{"compound": "MgInSbTe", "space_group": "I212121", "method": "r2SCAN+rVV10", "rigidity modulus [GPa]": 16, "Young's modulus (Y) [GPa]": 42}
{"compound": "orthorhombic SrUO4", "method": "r²SCAN", "formation enthalpy [eV atom⁻¹]": -3.4, "measured": "formation enthalpy = -3.4347 eV/atom (β, 298 K, solution calorimetry)"}
{"compound": "K2Ta5N8", "space_group": "P2/m", "system": "(001)-oriented surface", "method": "r²SCAN", "electron work function [eV]": 2.7}
{"compound": "W2FeGe6", "space_group": "Immm", "system": "dilute-limit As incorporation", "method": "r²SCAN", "As solution energy E_sol [eV]": 0.28, "enthalpy of dissolution per As atom at saturation [eV]": 0.44, "lattice volume change per dissolved arsenic atom [Å³]": 2.5, "solution enthalpy difference (at saturation minus from the element) [eV]": 0.16}
{"compound": "Na2Zr7N10", "space_group": "P21/m", "method": "r²SCAN", "formation enthalpy [eV atom⁻¹]": -1.6}
{"compound": "PtCu", "space_group": "P-6m2", "method": "GGA-PBEsol", "mass per unit volume [g/cc]": 15.97, "decomposition energy (negative if stable) [meV atom⁻¹]": 22, "DOS at the Fermi level [per eV per atom]": 0.41, "measured": "PtCu (rhombohedral mineral, R-3m): density = 15.63 g/cm³ (calculated from X-ray cell)"}
{"compound": "SrBe2N2", "space_group": "P4/mbm", "method": "r²SCAN", "volume per atom [Å³/atom]": 12, "measured": "SrBe2N2 (I4/mcm): volume = 11.93 Å³/atom (diffraction)"}
{"compound": "NaC4Bi2Se", "space_group": "P2/m", "method": "r2SCAN+rVV10", "average surface energy γ_avg of the Wulff particle [J/m²]": 0.37, "area fraction of the dominant facet family in the Wulff shape [%]": 81, "equilibrium crystal shape (ECS) flatness": 7.73, "crystal elongation from the Wulff construction": 1.07, "particle sphericity from the Wulff construction": 0.49}